Computed values

formula, space group, case, functional, remark, result, measured
orthorhombic Al3P2As, Pmm2, sheared by +2.4% between the [001] and [100] axes, DFT-LDA, -, electron effective mass 0.30 m_e, -
orthorhombic perovskite NaTaO3, Pnma, under 4 GPa pressure, DFT (PBEsol), -, longest distance from Na to its first shell of neighbours 2.692 Å; change in volume -2.944 %, -
CaBaO4, P21/c, -, DFT (PBEsol), doubtful, formation energy -1.97 eV/atom, -
rhombohedral LiBiSe3, R-3c, -, revTPSS, doubtful: it includes the strain energy of another functional's geometry, formation energy -0.28 eV/atom, -
orthorhombic BaFe2P2I2, Immm, ferromagnetic (001) sheets with alternating magnetization, DFT (PBE), -, density of states within about 0.4 eV of the Fermi level 0.529 states/eV per atom; largest spin moment on one atom 1.238 μB, -
B2 NiGa, Pm-3m, -, r2SCAN meta-GGA, -, volume 11.9 Å³/atom, volume 12.02 Å³/atom (diffraction)
orthorhombic Hf3GeO8, Cmmm, -, DFT (PBE), doubtful: it includes the strain energy of another functional's geometry, formation energy -3.02 eV/atom, -
tetragonal BaAu2O4, I41/a, -, HSE06@PBE, -, calculated band gap 3.08 eV, -